[PET-MAD-S 1.6 (machine-learned potential)] nantokite (copper monochloride): V/N = 19.1 Å³ per atom; vs experiment: volume = 19.90 Å³/atom (diffraction)
[HSE] zinc-blende InAs in F-43m: theoretical band gap = 0.23 eV; vs experiment: band gap = 0.35 eV (298 K)
[r2SCAN+D3(BJ)-ATM] LaSi2TaO8 in I-4m2: V/N = 11.7 Å³ per atom
[GGA-PBEsol] Al3PAs2(1 0 0) in I-4m2, 9.9 Å slab: γ_surf = 0.87 J/m^2
[r2SCAN+D3(BJ)] Be2Cd2Se3Te in Pmm2: V/N = 23.5 Å³ per atom
[GGA-PBE] TaNbP2 in Imm2, neutral phosphorus vacancy defect (Vac_P) (next to 4 Nb and 2 Ta), 36-atom simulation cell: mean outward relaxation of the nearest neighbours around the defect = 0.011 Å, maximum host-atom displacement = 0.053 Å
[GGA-PBE] Heusler TiAlRu2 in Fm-3m, (110) surface, 4.3 Å film (remark: doubtful: it includes the strain energy of another functional's geometry): γ_surf = 2.31 J/m^2
[GGA-PBE] Ga2NAs in Cm, neutral nitrogen vacancy defect (Vac_N) (site 1 of 4), 32-atom simulation cell: density of states N(E) averaged over approximately EF ± 0.4 eV = 0.128 states/eV per atom
[GGA-PBEsol] K2SnO3 (potassium metastannate) in Pnma, neutral potassium vacancy defect (Vac_K), 24-atom simulation cell: theoretical largest gap near EF = 2.387 eV, theoretical highest occupied to lowest unoccupied eigenvalue gap = 0.000 eV
[DFT-LDA] InGaAl2P2N2 in Pm (remark: doubtful: it includes the strain energy of another functional's geometry): E_mix (ref. InGaAl2N4 and InGaAl2P4, both Pm) = 222.4 meV atom⁻¹
[GGA-PBEsol] Bi5SbTe9, two-dimensional crystal: ionization energy = 5.25 eV
[DFT-LDA] Sr4SeS3 in Pm-3m: electron effective mass m* = 0.37 m₀
[GGA-PBEsol] InGa2Al3P6 in Cm: compression modulus = 82 GPa
[GGA-PBE] Sb2Se2Te, neutral antimony vacancy defect (Vac_Sb) (next to 3 Se and 3 Te) in a sheet, relative to the pure elements, supercell of 35 atoms (remark: doubtful: it includes the strain energy of another functional's geometry): formation energy = 1.80 eV
[r²SCAN] Sn4S5TeSe2 in Cm: V/N = 26.0 Å³ per atom
[GGA-PBE] LiYAlSi2 in Imm2, neutral aluminum vacancy defect (Vac_Al), relative to the pure elements, supercell of 35 atoms: formation energy = 1.13 eV
[DFT-LDA] InSn3 in Fm-3m (remark: doubtful: it includes the strain energy of another functional's geometry): mixing energy relative to In and Sn in the Im-3m structure = 16.66 meV atom⁻¹
[GGA-PBE] Ge5SiN8 in I-4, Sb substituting for Ge (site 2 of 2), 1 in 10: ΔE_sub = 3.38 eV
[EAM (force field)] Pt2AuAg in C2/m: V/N = 15.6 Å³ per atom
[PW91] Li2AgP(0001) in P63/mmc, 11.5 Å slab: γ_surf = 0.44 J/m^2
[PBEsol+D3(BJ)-ATM] CsCu2I3 in Cmcm, neutral cesium self-interstitial (Cs_i), relative to the pure elements, supercell of 24 atoms (remark: doubtful: it includes the strain energy of another functional's geometry): formation energy = -0.65 eV
[DFT-LDA] CdCl2 (cadmium dichloride) in P-4m2, two-dimensional crystal, 3-layer slab: energy of cleavage = 0.27 J/m^2
[GGA-PBEsol] TaNb in P21/m: a = 2.835 Å, cell parameter along the b axis = 4.618 Å, lattice constant c = 5.451 Å, density ρ = 12.95 g/cm³, average nearest-neighbor distance = 2.817 Å, ∠(a, c) of the conventional cell = 100.1 degrees
[r²SCAN] MnPtSb(1 1 0) in F-43m, 6.6 Å slab (remark: doubtful): density of states N(E) averaged over approximately EF ± 0.2 eV = 0.343 states/eV per atom, spin polarization near the Fermi level = 26.88 %
[DFT-LDA] HfS2 (hafnium(IV) sulfide), antimony-on-sulfur substitution (Sb_S) in a sheet, Sb doping level: 12.5%: work function = 5.72 eV
[GGA-PBE] LaCuSbO in P4/nmm: a = 4.087 Å, lattice constant c = 9.993 Å, density ρ = 6.769 g/cm³, average nearest-neighbor distance = 2.511 Å, minimum distance between any two atoms = 2.380 Å
[r²SCAN] Ta4Co2N in Fd-3m, neutral cobalt vacancy defect (Vac_Co), 28-atom simulation cell: density of states N(E) averaged over approximately EF ± 0.4 eV = 0.659 states/eV per atom, spin polarization near the Fermi level = -14.27 %, total magnetization of the cell = 10.03 μB, maximum local spin moment = 1.590 μB
[HSE06+D3(BJ)] In2AlGaP3As in Pm (remark: doubtful: it includes the strain energy of another functional's geometry): E_mix (ref. In2Ga2P3As and In2Al2P3As, both R3m) = 0.616 meV atom⁻¹
[r²SCAN] BN (boron nitride) in Fmm2, carbon-on-nitrogen substitution (C_N), +0.75% (010) epitaxial strain, dopant fraction 1/12: total magnetization of the cell = 1 μB, maximum local spin moment = 0.314 μB
[GGA-PBEsol] SnSi4Ge5 in Cm, neutral Ge vacancy (site 2 of 5), 30-atom cell: mean outward relaxation of the nearest neighbours around the defect = -0.613 Å, maximum host-atom displacement = 2.059 Å
[GGA-PBE] Co2PtPd(1 1 0) in Pmmm, 8.7 Å slab: density of states N(E) averaged over approximately EF ± 0.2 eV = 1.258 states/eV per atom, spin polarization near the Fermi level = -73.24 %, maximum local spin moment = 1.975 μB
[GGA-PBE] HfZrO4 in P21/m, (010) surface, 5.4 Å film: E_vac − E_CBM = 2.47 eV